Within DFT-PBEsol, InGa₂AlO₆ [Cm, no. 8] ((001)-plane biaxial strain: +0.5%) is found to have a V/N of 11.2 Å³ per atom.
KAu5 [P6/mmm] was studied in DFT-PBEsol, where its V/N equals 20.8 Å³ per atom. When it is measured, the volume is 20.75 Å³/atom (diffraction).
CdGa₂GeN₄ [I4̄, no. 82] ((001)-plane biaxial strain: -0.75%) was studied in DFT-PBEsol, where its V/N equals 12.1 Å³ per atom.
Within DFT-r2SCAN, vacancy-ordered double perovskite Cs2SnCl6 [Fm-3m] is found to have a V/N of 31.8 Å³ per atom. In the lab, Cs2SnCl6 (Fm-3m) shows a volume of 30.78 Å³/atom (diffraction).